Computed values

Q: What does hybrid DFT (HSE06) give for LaBiIn2O6 (space group Pmn21)?
A: The calculated energy gap is 4.02 eV.

Task: estimate the hybrid DFT (HSE06) result for TeO3 (space group R-3m).
Answer: calculated energy gap 2.34 eV
As measured, TeO3 (R-3c) has a band gap of 3.1 eV (reanalysis of a published diffuse reflectance spectrum).

Task: estimate the hybrid DFT (HSE06) result for K6CaHg4Se4 (space group P-43m).
Answer: calculated energy gap 2.67 eV

Q: What does DFT (r2SCAN) give for Zr3TeO8 (space group P-1)?
A: The calculated energy gap is 3.32 eV.

Task: estimate the DFT (r2SCAN) result for Ga12O17 (space group P63/mmc).
Answer: calculated energy gap 3.09 eV

Q: What does hybrid DFT (HSE06) give for LiGdZn6Ni8(CN)32 (space group P222)?
A: The calculated energy gap is 4.33 eV.

Q: What does hybrid DFT (HSE06) give for BeCo23O24 (space group P1)?
A: The calculated energy gap is 2.31 eV.

Task: estimate the hybrid DFT (HSE06) result for Mg2Tc(BF4)6 (space group R-3).
Answer: calculated energy gap 4.71 eV

Task: estimate the DFT (r2SCAN) result for Fe7Co11 (space group Cmmm).
Answer: calculated energy gap 0.00 eV

Task: estimate the hybrid DFT (HSE06) result for Ag3Si8H8I3 (space group P321).
Answer: calculated energy gap 2.55 eV

Task: estimate the hybrid DFT (HSE06) result for Cm3TaO7 (space group Pnma).
Answer: calculated energy gap 4.23 eV

Task: estimate the hybrid DFT (HSE06) result for Tl2Zr2O7 (space group Fd-3m).
Answer: calculated energy gap 0.41 eV

Task: estimate the hybrid DFT (HSE06) result for Ca2PbSnSi2O10 (space group P21).
Answer: calculated energy gap 3.23 eV

Task: estimate the HSEsol result for LaSbS3 (space group R3c).
Answer: calculated energy gap 3.15 eV

Q: What does DFT (r2SCAN) give for Sc17TaMo2TcO36 (space group P1)?
A: The calculated energy gap is 1.12 eV.

Task: estimate the hybrid DFT (HSE06) result for FeAl2VO6 (space group R3).
Answer: calculated energy gap 2.50 eV